First-principles data

LiAsSe2 [Cc]
functional: HSE06 hybrid DFT
volume: 22.6 Å^3/atom
lab value: volume = 21.74 Å³/atom (100 K, diffraction)

Ta4Ba5O15 [P-3m1]
functional: DD-r2SCANH with spin-orbit coupling
difference between the lowest direct and fundamental band gaps (E_dir − E_g) in DD-r2SCANH: 0.01 eV